DFT results

The (111) surface of Mg2Ni2Ga (C2/c) (no spin) was studied in DFT-r2SCAN, where its workfunction equals 3.7 eV. BaSrCe2O6 (Pmc21) was studied in DFT-r2SCAN, where its E_f equals -3.4 eV/atom. ordered W₀.₁₈₇₅Mo₀.₈₁₂₅ (No. 38) was studied in DFT-r2SCAN, where its phonon-limited resistivity at room temperature along the most conductive direction (r2SCAN) equals 7.25 μΩ cm. ilmenite-type CuVO₃ (No. 148) (wavelength: 1000, thickness: 2500, diameter: 30, bias: 5, gap: HSE06, bands: semilocal) was studied in AMSET (on r2SCAN+U's bands), where its electron drift mobility in the photodiode equals 8.8 cm2/V·s and its mobility μp of holes in the photodiode material equals 3.2 cm2/V·s. Within Boltzmann equation in r2SCAN, the Ac-Bi compound AcBi (No. 225) (temperature: 300) (remark: without scattering by electrons; metallic, and in good metals electrons carry most of the heat; the lattice part leaves out scattering by electrons, so may be too high) is found to have an orientationally averaged κ_lat at room temperature from r2SCAN of 11.7 W/(m·K) and a κ_lat along the lowest-conductivity axis (T = 300 K, BTE, r²SCAN) of 11.70 W/(m·K). Within r2SCAN+rVV10, rhodium gallium germanide (Rh₄GaGe₃) (No. 146) is found to have an a-axis plasma energy ħω_p of 2.98 eV, a plasma frequency ωp along b of 2.98 eV, a plasma frequency ωp along c of 3.02 eV and a max. eigenvalue of the ωp tensor of 3.02 eV. Measurements on Bi2(SO4)3 (phase not stated) find a formation enthalpy of -2544.3 kJ/mol (298 K). Within DFT-HSE06, Bi₂(SO₄)₃ (No. 148) is found to have an E_f of -1.4 eV/atom. Within DFT-r2SCAN, PbBiO₂I (No. 107) is found to have an E_f of -1.2 eV/atom. Within DFT-r2SCAN, bismuth magnesium oxide (BiMgO₃) (No. 146) is found to have a G-modulus of 59 GPa and an elastic modulus (E) of 152 GPa. CuInCr4Te8 (F-43m) was studied in DFT-r2SCAN, where its phonon mean free path at 50% cumulative lattice thermal conductivity at room temperature (BTE, r2SCAN) equals 71.5 nm and its τ_4ph⁻¹/τ_tot⁻¹ for heat-carrying modes (r2SCAN-BTE, T = 300 K) equals 7.0 %. Within r2SCAN+rVV10, SbSe₂ (No. 12) is found to have an E_exfol of 21.4 meV/Å². Within DFT-r2SCAN, yttrium scandium selenide (YScSe₃) (No. 63) is found to have a largest principal value of the r2SCAN BTE lattice thermal conductivity tensor at room temperature of 3.00 W/(m·K). perovskite SrHfS₃ was studied in DFT-r2SCAN, where its net spin moment equals 0.0 μB/atom. Ti₂Si₂O₇ (No. 12) was studied in r2SCAN+U, where its net spin moment equals 0.0 μB/atom. Within DFT-r2SCAN, niobium molybdenum boride (NbMoB) (No. 63) is found to have a G-modulus of 162 GPa and an elastic modulus (E) of 404 GPa. Experiment gives Na5AlO4 (Pbca) a volume of 13.29 Å³/atom (diffraction). Na5AlO4 (Pbca) was studied in r2SCAN0, where its V/N equals 13 Å³/atom. iridarsenite (IrAs₂) was studied in DFT-HSE06, where its κL along the highest-κL direction (BTE, HSE06, 300 K) equals 39.74 W/(m·K). The (100) surface of HfTeSe4 (P2/m) was studied in r2SCAN+rVV10, where its valence band maximum below the vacuum level equals 5.8 eV. Zr₄SiC₃ (No. 194) was studied in DFT-r2SCAN, where its ratio of the second-largest to the largest principal plasma energy equals 1, its planar-surface αs equals 48 %, its visible light transmission (VLT) at 200 nm film thickness equals 0.00 %, its −ε′/ε″ (555 nm) equals 0.00, its reflectivity at 555 nm equals 48 % and its ΔR between polarizations at 555 nm equals 7 points. lanthanum zinc telluride (La₄ZnTe₃) (No. 166) was studied in r2SCAN, from the optical spectrum, where its Drude plasma frequency equals 2.34 eV. Within phonons alone in r2SCAN, at 300 K, niobium copper silicide (NbCuSi₂) (No. 129) is found to have an electronic mean free path ℓ at room temperature from r²SCAN, with any spin–orbit coupling correction included of 19.3 nm and a resistivity due to electron-phonon scattering at room temperature of 26.40 μΩ cm. Within DFT-r2SCAN, a (110)-oriented surface of chalcopyrite MgGeP₂ is found to have a valence band maximum below the vacuum level of 5.7 eV. the Sr-Au-Al compound SrAu₂Al₂ (No. 129) was studied in DFT-r2SCAN, where its G-modulus equals 30 GPa and its elastic modulus (E) equals 80 GPa. cesium platinum selenide (Cs₂Pt₃Se₄) (No. 69) was studied in DFT-r2SCAN, where its r2SCAN high-frequency relative permittivity equals 6.23.